First-principles data

r²SCAN+rVV10 gives Zn$_4$Ta$_2$O$_9$ (P$\bar{3}$c1) a formation energy from the elements of -2.35 eV/atom. r²SCAN+rVV10 predicts that MgGeTe$_2$ (R$\bar{3}$m) has a formation energy from the elements of -0.47 eV/atom. r²SCAN+rVV10 predicts that CsSbTe$_2$ (R3m) has a formation energy from the elements of -0.62 eV/atom. DFT (r2SCAN) gives Zr2TaC2N (P-3m1) a formation energy from the elements of -1.27 eV/atom. r²SCANh gives Tl$_2$Cu$_7$Mg$_{16}$Al$_7$Se$_{32}$ (P$\bar{4}$2m) a formation energy from the elements of -1.10 eV/atom. DFT (PBEsol) predicts that Th$_2$HfSnC$_2$ (P6$_3$/mmc) has a formation energy from the elements of -0.55 eV/atom. DFT (r2SCAN) gives PrNiGa (P4/nmm) a formation energy from the elements of -0.55 eV/atom. DFT (r2SCAN) gives Pt$_5$Cd$_3$ (I4/mmm) a formation energy from the elements of -0.31 eV/atom. DFT (r2SCAN) predicts that Si$_4$N$_5$ (C2/m) has a formation energy from the elements of -1.16 eV/atom. hybrid DFT (HSE06) gives Si$_{14}$B$_4$C$_{17}$ (R3m) a formation energy from the elements of -0.15 eV/atom. hybrid DFT (HSE06) gives CdGa$_7$Al$_7$PbAs$_{16}$ (C2) a formation energy from the elements of -0.45 eV/atom. DFT (r2SCAN) predicts that In5Al3(BO3)8 (R-3) has a formation energy from the elements of -2.53 eV/atom. Measurements on Ba2YCu3O7 (Pmmm) find a formation enthalpy of -2660 kJ/mol (solution calorimetry). DFT (r2SCAN) predicts that YBCO (Ba2YCu3O7) has a formation energy from the elements of -2.06 eV/atom. DFT (r2SCAN) predicts that ScV$_2$O$_4$ (P3$_1$) has a formation energy from the elements of -2.90 eV/atom. HSE06+D3 gives AlPSeS$_3$ (P$\bar{4}$) a formation energy from the elements of -0.60 eV/atom. DFT (r2SCAN) predicts that MgIn$_2$Ge$_3$O$_{10}$ (Amm2) has a formation energy from the elements of -1.89 eV/atom. DFT (r2SCAN) predicts that PbTa$_7$O$_{19}$ (C2) has a formation energy from the elements of -2.90 eV/atom. DFT (r2SCAN) predicts that Zn$_5$Re$_2$N$_8$ (I$\bar{4}$m2) has a formation energy from the elements of -0.12 eV/atom. DFT (r2SCAN) predicts that Pd$_8$Zr$_{33}$N$_{30}$ (P$\bar{1}$) has a formation energy from the elements of -1.72 eV/atom. r²SCAN+rVV10 gives Ag$_4$Bi$_4$O$_4$S$_5$ (I4/mmm) a formation energy from the elements of -0.60 eV/atom. DFT (r2SCAN) predicts that Sr$_7$Zr(BO$_3$)$_6$ (R$\bar{3}$) has a formation energy from the elements of -3.12 eV/atom. r²SCAN+rVV10 gives K$_2$Na$_2$TlHg$_2$VS$_8$ (P222) a formation energy from the elements of -0.85 eV/atom. r²SCAN+rVV10 gives NaTh$_2$Ga$_2$Ge$_2$N$_2$ (P$\bar{3}$m1) a formation energy from the elements of -0.97 eV/atom. r²SCAN+rVV10 predicts that CeThO$_4$ (P6$_3$mc) has a formation energy from the elements of -3.87 eV/atom. DFT (r2SCAN) gives Co$_3$NiAlSi$_3$ (R3) a formation energy from the elements of -0.50 eV/atom. DFT (r2SCAN) gives IrCuGe$_2$ (Pmc2$_1$) a formation energy from the elements of -0.11 eV/atom. DFT (r2SCAN) predicts that La$_3$N$_4$H$_3$ (I4mm) has a formation energy from the elements of -1.02 eV/atom. DFT (r2SCAN) gives Ta$_{29}$AsN$_{50}$ (Amm2) a formation energy from the elements of -1.20 eV/atom. r²SCAN+rVV10 gives Ca$_5$N$_3$ (C2/m) a formation energy from the elements of -0.92 eV/atom. PBE0 gives Li$_2$LuYO$_4$ (I$\bar{4}$m2) a formation energy from the elements of -3.03 eV/atom. When VO(PO4) (phase not stated) is measured, the formation enthalpy is -1658.5 kJ/mol (298 K). r²SCAN+D4 gives αII-oxovanadium(V) phosphate a formation energy from the elements of -2.47 eV/atom. As measured, TeO2 (P41212) has a formation enthalpy of -77.75 kcal/mol (298 K). DFT (r2SCAN) gives paratellurite (tellurium(IV) oxide) a formation energy from the elements of -1.06 eV/atom.